Calculated properties

## MnSe (space group P63/mmc, No. 194)
DFT-PBEsol results
remark: not the ground state
magnetic moment: 1.88 μB per atom

## VMnBa2O6 (space group Pmm2, No. 25), +3% (001) biaxial strain, out-of-plane dimension fixed
DFT-PBEsol results
remark: doubtful
energy difference ΔE with respect to the unstrained lattice: 18.60 meV/atom

## NbOS (space group Cmmm, No. 65), at 9 gigapascals
DFT (LDA) results
near-Fermi-level density of states (DOS, window half-width ≈ 0.2 eV): 0.514 states/eV per atom

## orthorhombic CaTiO3 (space group Pnma)
r2SCAN0 results
calculated band gap: 4.96 eV
observed: band gap = 3.49 eV

## ordered MgSn0.5Si0.5O3 (space group R3, No. 146), constrained to the Mg2GeSiO6 lattice
HSE03 results
calculated band gap: 5.67 eV

## ordered Mg0.5Cd0.5Co2O4 (space group F-43m, No. 216), +1.5% (110) biaxial strain, out-of-plane dimension fixed
DFT-PBE results
energy difference ΔE with respect to the unstrained lattice: 5.535 meV/atom
average in-plane stress (σ_xx + σ_yy)/2 (tensile > 0): 5.968 GPa

## ordered Cd0.25Hg0.25Zn0.5S (space group P3m1, No. 156), +2% equibiaxial strain in (0001)
DFT-PBE results
cell volume per atom: 23.8 Å3/atom

## ordered Ba0.5Sr0.5HfO3 (space group P4/mmm, No. 123)
PET-OMat-S (machine-learned potential) results
elastic stiffness coefficient c44: 84.36 GPa
Poisson's ratio (Voigt–Reuss–Hill average): 0.245
polycrystalline longitudinal elastic wave velocity v_l: 6.119 km s⁻¹
S-wave velocity of the polycrystalline material: 3.556 km s⁻¹
θ_D from elastic constants: 481.8 K

## CuO (space group P42/mmc, No. 131), +1% axial strain in the [110] direction
DFT-r2SCAN results
cell volume per atom: 10.7 Å3/atom
observed: unstrained CuO (C2/c): volume = 10.13 Å³/atom (diffraction)

## ordered Hf0.5Zr0.5SSe, ultrathin sheet, +1% in-plane biaxial strain
optB86b-vdW results
E_vac − E_VBM: 6.05 eV

## hcp Pd (space group P63/mmc, No. 194)
DFT-PBEsol results
calculated density: 12.06 g cm⁻³
mean nearest-neighbor separation: 2.724 Å
lattice parameter a: 2.724 Å
unit cell dimension c: 4.563 Å
avg. NN distance at the Pd site (12 neighbors): 2.747 Å
observed: Pd (cubic, Fm-3m): density = 12.02 g/cm³ (293 K)

## β-quartz GeO2, at 4 gigapascals
DFT-r2SCAN results
CBM effective mass: 0.41 m_0

## InCoFe2 (space group P4/mmm, No. 123)
PET-OMat-S (machine-learned potential) results
G_H: 53.43 GPa
E_Hill: 141.6 GPa
elastic stiffness coefficient c11: 169.0 GPa
elastic stiffness coefficient c12: 139.0 GPa
elastic stiffness coefficient c13: 100.9 GPa
elastic stiffness coefficient c33: 195.5 GPa

## B1 ZrN, at 7.5 gigapascals
DFT-r2SCAN results
cell volume per atom: 11.7 Å3/atom
observed: ZrN (Fm-3m) at ambient pressure: volume = 11.99 Å³/atom (diffraction)

## Pb2RuTiO6 (space group I4/m)
DFT-PBEsol results
magnetic moment: 0.20 μB per atom

## trigonal Te
DFT (LDA) results
cell volume per atom: 32.1 Å3/atom
observed: volume = 33.94 Å³/atom (diffraction)

## Cu2Cr6CN (space group Fm-3m, No. 225), +3.6% (111) biaxial strain, out-of-plane dimension fixed
DFT-PBEsol results
mean nearest-neighbor separation: 2.071 Å
distance from chromium to the closest atom in its first coordination shell: 1.914 Å
first-shell Cr bond distance (max.): 1.935 Å

## Pt7Li (space group Fm-3m, No. 225)
AM05 results
calculated band gap: 0.00 eV

## ordered In0.5Ga0.5N (space group P-4m2, No. 115)
DFT (LDA) results
θ_D from elastic constants: 458.4 K

## GeZn2O3 (space group P3m1, No. 156)
MACE-MPA-0 (machine-learned potential) results
cell volume per atom: 14.0 Å3/atom

## MnLiKS2 (space group I-4m2, No. 119)
PET-OMat-S (machine-learned potential) results
remark: not the ground state
incompressibility: 28 GPa

## MnBa3O5 (space group I4/mcm, No. 140)
DFT-r2SCAN results
maximum atom-resolved spin moment: 2.650 μ_B

## ordered Ta0.5Nb0.5N (space group P-6m2, No. 187)
DFT-PBE results
elastic stiffness coefficient c33: 786.9 GPa
elastic stiffness coefficient c44: 224.8 GPa
Poisson's ratio (Voigt–Reuss–Hill average): 0.216
polycrystalline longitudinal elastic wave velocity v_l: 7.429 km s⁻¹
S-wave velocity of the polycrystalline material: 4.473 km s⁻¹
θ_D from elastic constants: 663.3 K

## RuNi2Cu2 (space group C2/m), +1.5% biaxial strain in the (100) plane
DFT-PBEsol results
cell volume per atom: 11.6 Å3/atom